1. zincblende BP, -2.4% uniaxial strain along [001]: BLYP mean atomic volume 12.0 Å3/atom [lab value: unstrained BP (F-43m): volume 11.77 Å³/atom (diffraction)]
2. TlHF2 in R-3m, -0.5% uniaxial strain along [0001]: DFT-PBEsol mean atomic volume 19.2 Å3/atom
3. Ga4SiGeTe2 in I-4: DFT-PBEsol mean atomic volume 25.9 Å3/atom
4. ordered Cs0.5K0.5F in R-3m: DFT (LDA) mean atomic volume 20.6 Å3/atom
5. Ga2S3 in Imm2: DFT (LDA) mean atomic volume 20.3 Å3/atom [lab value: Ga2S3 (Cc): volume 21.34 Å³/atom (294 K, diffraction)]
6. B-V2O5, +4.5% biaxial strain in the (010) plane: PET-OMat-S (machine-learned potential) mean atomic volume 11.3 Å3/atom [lab value: unstrained V2O5 (Pmmn): volume 12.80 Å³/atom (292 K, diffraction)]
7. Mg2ZnO3 in P-6m2, -1% biaxial strain in the (0001) plane: DFT-PBEsol mean atomic volume 11.0 Å3/atom
8. ordered Mg0.2Cd0.2Hg0.6S in R3m: DFT (LDA) mean atomic volume 24.1 Å3/atom
9. Li2HfO3 in C2/m: hybrid DFT (HSE06) mean atomic volume 10.1 Å3/atom
10. ordered Cs0.25K0.25Rb0.5LiTe in I4mm, +0.75% biaxial strain in the (001) plane: PET-OMat-S (machine-learned potential) mean atomic volume 33.5 Å3/atom
11. W2Ni in I4/mcm: AM05 mean atomic volume 13.8 Å3/atom
12. Hf3TaN4 in Pmm2, +2.25% uniaxial strain along [100]: DFT-PBEsol mean atomic volume 11.3 Å3/atom
13. MgCN2 in R-3m, -1% biaxial strain in the (11-20) plane: SevenNet-0 (machine-learned potential) mean atomic volume 11.1 Å3/atom
14. Au2AgZn in P4/mmm: r²SCAN+SOC mean atomic volume 16.4 Å3/atom
15. RbCaAs in P4/nmm: PBEsol+D3 mean atomic volume 33.6 Å3/atom
16. In3Te4 in R-3m, -1% biaxial strain in the (0001) plane: DFT (LDA) mean atomic volume 29.3 Å3/atom
17. ordered Rb0.5K0.5LiSe in P4mm: GAM mean atomic volume 27.3 Å3/atom
18. Hf3TaRh4 in Cm: DFT-PBEsol mean atomic volume 16.9 Å3/atom
19. Sc5YO9 in P3m1: r²SCAN+rVV10 mean atomic volume 11.3 Å3/atom
20. MgAg2SnSe4 in P-42m, +1.5% uniaxial strain along [001]: hybrid DFT (HSE06) mean atomic volume 27.7 Å3/atom
21. Nb3Co2Cu in P-3m1, +2% uniaxial strain along [11-20]: OFR2 mean atomic volume 14.1 Å3/atom
22. ordered Al0.75Ga1.25SiO5 in P1: DFT (r2SCAN) mean atomic volume 11.3 Å3/atom
23. NiHgF6 in R-3: r²SCAN+rVV10 mean atomic volume 12.1 Å3/atom
24. Hf4ZnN2S in P-6m2: DFT-PBEsol mean atomic volume 14.6 Å3/atom